Calculated properties

r2SCAN gives Cu3Ti2 (space group Cmcm) a net spin moment of 0.3 Bohr magnetons per atom.
PBEsol predicts that F4Gd3S2 (space group I4/mmm) (-1.5% strain applied along the [001] axis) has a net spin moment of 2.3 Bohr magnetons per atom.
r2SCAN gives ilmenite NiO3Ti (space group R-3) (+2% strain applied along the [0001] axis) a net spin moment of 0.4 Bohr magnetons per atom. As measured, unstrained NiO3Ti (R-3) has a saturation moment per atom of 0.446 μB (in a saturating field, 1.5 K, pulsed-field magnetisation).
r2SCAN+rVV10 gives Ru3Si (space group Fm-3m) a net spin moment of 0.7 Bohr magnetons per atom.
r2SCAN predicts that Li2MnSiO4 (space group Pmn21) has a net spin moment of 0.0 Bohr magnetons per atom.
HSE06 predicts that Ag4Co3Cu (space group P3m1) has a net spin moment of 0.8 Bohr magnetons per atom.
rSCAN gives Co3Al2 (space group P4/mmm) (+1.5% biaxial strain in the (001) plane) a net spin moment of 0.5 Bohr magnetons per atom.
r2SCAN predicts that CoNiPd2 (space group P-6m2) has a net spin moment of 0.9 Bohr magnetons per atom.
optB88-vdW gives C20H16Br4FeS8Se8 (space group P-1) a net spin moment of 0.1 Bohr magnetons per atom.
r2SCAN+rVV10 predicts that rhombohedral Cl3Cr (space group R-3) has a net spin moment of 0.8 Bohr magnetons per atom. Experimentally, Cl3Cr (R-3) has a saturation moment per atom of 0.75 μB (rhombohedral low-temperature phase, in a saturating field, 2 K, magnetization).
r2SCAN-L predicts that FeNi4V (space group Cmmm) (remark: doubtful) has a net spin moment of 0.0 Bohr magnetons per atom.
r2SCAN+rVV10 predicts that Cu3TeO3F3 (space group R3) has a net spin moment of 0.2 Bohr magnetons per atom.